| Crystal | Space group | System | Functional | Result | experiment |
|---|---|---|---|---|---|
| NaBH4 | P42/nmc | Zn substituting for B, 1 in 8 | r²SCAN | a-axis lattice constant 4.322 Å; c 5.877 Å; average nearest-neighbor distance at the 4-coordinate dopant site 1.598 Å; per-atom volume change ΔV/V_0 4.225 % | - |
| Rh1 Sn2 | No. 140 | Ir atom occupying a Rh lattice site (IrRh), substitution level 1/8 | r²SCAN | a-axis lattice constant 6.436 Å; c 5.714 Å; average nearest-neighbor distance at the 10-coordinate dopant site 2.815 Å; per-atom volume change ΔV/V_0 0.113 % | - |
| BaO8Cl2 | Fddd | - | r²SCAN | a-axis lattice constant 7.280 Å; b 11.70 Å; c 14.40 Å | a = 7.286, b = 11.688, c = 14.304 Å (298 K, diffraction, on the paper's own axes) |
| AuSnSb | F-43m | - | r²SCAN | a-axis lattice constant 6.791 Å | - |
| half-Heusler TiPtGe | - | Rh atom occupying a Ti lattice site (RhTi), substitution level 1/8 | r²SCAN | a-axis lattice constant 5.952 Å; average nearest-neighbor distance at the 4-coordinate dopant site 2.592 Å; per-atom volume change ΔV/V_0 0.239 % | - |
| Lu1 O4 Ta1 | No. 13 | Rh atom occupying a Lu lattice site (RhLu), substitution level 1/4 | HSE06 | a-axis lattice constant 4.907 Å; b 5.710 Å; c 5.186 Å; per-atom volume change ΔV/V_0 -2.346 % | - |
| CdHgZn2Te4 | R3m | - | r²SCAN | a-axis lattice constant 4.478 Å; c 44.10 Å | - |
| Ru1 Ti3 Zn2 | - | (101) film, roughly 9 Å in thickness, corresponding to a {310} face of the cubic parent | GGA-PBEsol | a-axis lattice constant 3.079 Å; b 9.762 Å; average nearest-neighbour interatomic distance 2.586 Å; thickness excluding van der Waals radii 7.856 Å | - |